First-principles data

1. tetragonal TaPd (space group P4/nmm): DFT (PBEsol) (remark: doubtful: it includes the strain energy of another functional's geometry) heat of formation -0.36 eV atom⁻¹
2. PbZnSe2 (space group P3m1): DFT (LDA) hole effective mass m$_{h}$* harmonically averaged over directions 0.507 m_0
3. ilmenite-type SnMnO$_{3}$, under 2.5 GPa pressure: PBEsol+U magnetization M 0.00 Bohr magnetons per atom
4. tetragonal KLaCr$_{2}$O$_{6}$ (space group P4/mmm), under 8 GPa pressure: PET-OMat-S (machine-learned potential) mean atomic volume 11.1 Å3/atom
5. BiVTe$_{3}$, ultrathin sheet, lattice parameters set to BiSbTe$_{3}$ values: r2SCAN+D3(BJ) maximum site-projected spin moment 2.281 Bohr magnetons
6. orthorhombic CaSrTi$_{2}$O$_{6}$ (space group Pmm2): r2SCANh calculated minimum direct band gap 3.662 eV
7. rhombohedral Ca$_{7}$FePt$_{2}$O$_{12}$ (space group R32): DFT (r2SCAN) magnetization M 0.18 Bohr magnetons per atom
8. trigonal SrCd$_{2}$As$_{2}$ (space group P-3m1), +2.4% equibiaxial strain in (0001), other strain components zero: PET-MAD-S 1.6 (machine-learned potential) (remark: without LO-TO splitting) top zone-centre optical mode 152 1/cm
9. trigonal WMoS$_{3}$Se (space group P3m1), biaxial ε$_{∥}$ = +1%, (0001) plane: PBE+D3(BJ) mean atomic volume 18.2 Å3/atom
10. half-Heusler YNiBi: DFT (PBEsol) (remark: without LO-TO splitting) top zone-centre optical mode 187 1/cm
11. InN: DFT (PBEsol) lowest optical-branch frequency at the BZ center (negative for an imaginary mode) 83.73 1/cm
12. cubic Sb (space group Pm-3m), under 1.5 GPa pressure: AM05 mean atomic volume 28.3 Å3/atom [observed: Sb (Pm-3m) at ambient pressure: volume = 31.55 Å³/atom (diffraction)]
13. IrAsS (space group Pmn21): PET-MAD-S 1.6 (machine-learned potential) heat of formation -0.68 eV atom⁻¹
14. MoN (space group P63/mmc): DFT (PBE) near-Fermi-level density of states (DOS, window half-width ≈ 0.2 eV) 0.403 states/eV per atom, total-energy difference E − E_P63mc 13.08 meV atom⁻¹
15. CoNi2Si6 (space group Immm), -2% uniaxial strain along [010]: DFT (PBEsol) mean atomic volume 12.6 Å3/atom
16. orthorhombic CaPbTi$_{2}$O$_{6}$ (space group Pmm2): DFT (PBEsol) mean atomic volume 12.6 Å3/atom